2H-CuAlO2 (space group P63/mmc) by rigid-ion Morse (force field) → volume 9.8 Å³/atom; vs experimental value: volume = 9.99 Å³/atom (diffraction)
ZnTe (space group F-43m) by GGA-PBE → volume 29.5 Å³/atom; vs experimental value: volume = 28.22 Å³/atom (diffraction)
ZnSiN2 (space group R3m), at 15 GPa by r²SCAN → volume 9.8 Å³/atom
AgIn (space group Pm-3m) by vdW-DF-C09 → volume 20.4 Å³/atom
Ag6Cr2O8BrCl (space group P4mm, #99) by DFT-LDA → volume 14.8 Å³/atom
Pb2AlNbO6 (space group P4/mmm, #123), biaxial ε_∥ = +2%, (001) plane by MACE-MPA-0 (machine-learned potential) → volume 13.1 Å³/atom
SnSi7 (space group P3m1, #156), under uniaxial strain of +2.4% in the [0001] direction by GGA-PBEsol → volume 21.9 Å³/atom
CrNi3 (space group R-3m, #166), biaxial ε_∥ = -3.6%, (0001) plane by PET-OMat-S (machine-learned potential) → volume 10.4 Å³/atom
Li6O2ClBr (space group P4/mmm, #123) by PBEsol+D3(BJ) → volume 11.4 Å³/atom
NaAg4Sb2 (space group R-3m, #166), under uniaxial strain of +1.5% in the [1-100] direction by rev-vdW-DF2 → volume 23.2 Å³/atom
NaAgBr2 (space group P3m1, #156) by GGA-PBE → volume 26.2 Å³/atom
cubic perovskite PbTiO3, optimization started from an orthorhombic Pmmm cell by GGA-PBEsol → volume 12.1 Å³/atom; vs experimental value: PbTiO3 (P4mm): volume = 12.62 Å³/atom (298 K, diffraction)
geikielite (MgTiO3) (space group R-3), at 9 GPa by rigid-ion Morse (force field) → volume 10.1 Å³/atom; vs experimental value: MgTiO3 (R-3) at ambient pressure: volume = 10.26 Å³/atom (diffraction)
Heusler FeCo2In (space group Fm-3m, #225) by revPBE → volume 13.6 Å³/atom; vs experimental value: volume = 11.67 Å³/atom (diffraction)
LiAlH4 (space group P-43m, #215), biaxial ε_∥ = -0.75%, (110) plane by GGA-PBEsol → volume 10.7 Å³/atom; vs experimental value: unstrained LiAlH4 (P21/c): volume = 11.47 Å³/atom (diffraction)
SiSn (space group Iba2, #45) by PET-OMAD-S (machine-learned potential) → volume 24.2 Å³/atom